Simulation summary

With r²SCAN, we obtain for ordered Cu4Te0.5S2.5 (F-43m) a plasma frequency ωp of 1.93 eV, a root mean square (RMS) electron velocity on the Fermi surface of 3.19 ×10⁵ m/s and a product of electrical resistivity ρ and carrier mean free path λ of 46.9 ×10⁻¹⁶ Ω m².
Experiment gives Al (Fm-3m) a plasma energy of 14.9 eV and a product of resistivity and mean free path of 7.6 10⁻¹⁶ Ω m² (single crystal, by Fuchs' model, residual resistivity against thickness). With r²SCAN, we obtain for Al (R-3m) a plasma frequency ωp of 11.51 eV, a root mean square (RMS) electron velocity on the Fermi surface of 14.7 ×10⁵ m/s, a product of electrical resistivity ρ and carrier mean free path λ of 5.71 ×10⁻¹⁶ Ω m², a lowest plasma frequency ωp of 11.21 eV, a largest intraband plasma frequency of 12.07 eV and a ρ0λ along the best axis of 5.35 ×10⁻¹⁶ Ω m².
With r²SCAN, we obtain for ScAgAl (P-62m) a plasma frequency ωp of 2.93 eV, a root mean square (RMS) electron velocity on the Fermi surface of 4.48 ×10⁵ m/s, a product of electrical resistivity ρ and carrier mean free path λ of 27.3 ×10⁻¹⁶ Ω m², a lowest plasma frequency ωp of 1.24 eV, a largest intraband plasma frequency of 4.76 eV and a ρ0λ along the best axis of 10.9 ×10⁻¹⁶ Ω m².
With r²SCAN, we obtain for CuIr2Y4 (R-3m) a plasma frequency ωp of 4.26 eV, a root mean square (RMS) electron velocity on the Fermi surface of 4.89 ×10⁵ m/s, a product of electrical resistivity ρ and carrier mean free path λ of 13.9 ×10⁻¹⁶ Ω m², a lowest plasma frequency ωp of 4.00 eV, a largest intraband plasma frequency of 4.38 eV and a ρ0λ along the best axis of 13.3 ×10⁻¹⁶ Ω m².
With r²SCAN, we obtain for Ni4U3Si4 (Immm) a plasma frequency ωp of 1.58 eV, a root mean square (RMS) electron velocity on the Fermi surface of 1.26 ×10⁵ m/s, a product of electrical resistivity ρ and carrier mean free path λ of 28.4 ×10⁻¹⁶ Ω m², a lowest plasma frequency ωp of 1.15 eV, a largest intraband plasma frequency of 2.03 eV and a ρ0λ along the best axis of 17.5 ×10⁻¹⁶ Ω m².
Calculations on SnZrSc (P4/nmm) with r²SCAN yield a plasma frequency ωp of 2.72 eV, a root mean square (RMS) electron velocity on the Fermi surface of 3.58 ×10⁵ m/s, a product of electrical resistivity ρ and carrier mean free path λ of 24.9 ×10⁻¹⁶ Ω m², a lowest plasma frequency ωp of 1.43 eV, a largest intraband plasma frequency of 3.18 eV and a ρ0λ along the best axis of 18.5 ×10⁻¹⁶ Ω m².
Calculations on ZnCo3Ti4 (Pmmm) with r²SCAN yield a plasma frequency ωp of 2.85 eV, a root mean square (RMS) electron velocity on the Fermi surface of 2.63 ×10⁵ m/s, a product of electrical resistivity ρ and carrier mean free path λ of 17.8 ×10⁻¹⁶ Ω m², a lowest plasma frequency ωp of 2.52 eV, a largest intraband plasma frequency of 3.29 eV and a ρ0λ along the best axis of 13.3 ×10⁻¹⁶ Ω m².
Calculations on ordered Ba0.25Ca0.75Mg2 (R3m) with r²SCAN yield a plasma frequency ωp of 3.47 eV, a root mean square (RMS) electron velocity on the Fermi surface of 4.22 ×10⁵ m/s, a product of electrical resistivity ρ and carrier mean free path λ of 19.4 ×10⁻¹⁶ Ω m², a lowest plasma frequency ωp of 3.40 eV, a largest intraband plasma frequency of 3.51 eV and a ρ0λ along the best axis of 18.9 ×10⁻¹⁶ Ω m².
Calculations on Pt4Pd3W2 (C2/m) with r²SCAN yield a plasma frequency ωp of 3.64 eV, a root mean square (RMS) electron velocity on the Fermi surface of 4.40 ×10⁵ m/s, a product of electrical resistivity ρ and carrier mean free path λ of 17.5 ×10⁻¹⁶ Ω m², a lowest plasma frequency ωp of 2.99 eV, a largest intraband plasma frequency of 4.01 eV and a ρ0λ along the best axis of 14.9 ×10⁻¹⁶ Ω m².
With r²SCAN, we obtain for Ga2AuAgBa (Imm2) a plasma frequency ωp of 4.35 eV, a root mean square (RMS) electron velocity on the Fermi surface of 7.04 ×10⁵ m/s, a product of electrical resistivity ρ and carrier mean free path λ of 19.8 ×10⁻¹⁶ Ω m², a lowest plasma frequency ωp of 4.14 eV, a largest intraband plasma frequency of 4.68 eV and a ρ0λ along the best axis of 16.7 ×10⁻¹⁶ Ω m².
Calculations on La2Mg12In7 (P-3) with r²SCAN yield a plasma frequency ωp of 3.05 eV, a root mean square (RMS) electron velocity on the Fermi surface of 4.79 ×10⁵ m/s, a product of electrical resistivity ρ and carrier mean free path λ of 26.7 ×10⁻¹⁶ Ω m², a lowest plasma frequency ωp of 2.48 eV, a largest intraband plasma frequency of 3.96 eV and a ρ0λ along the best axis of 16.9 ×10⁻¹⁶ Ω m².
With r²SCAN, we obtain for Ru3WV2 (P4/mmm) a plasma frequency ωp of 4.64 eV, a root mean square (RMS) electron velocity on the Fermi surface of 3.75 ×10⁵ m/s, a product of electrical resistivity ρ and carrier mean free path λ of 9.88 ×10⁻¹⁶ Ω m², a lowest plasma frequency ωp of 2.41 eV, a largest intraband plasma frequency of 5.42 eV and a ρ0λ along the best axis of 7.34 ×10⁻¹⁶ Ω m².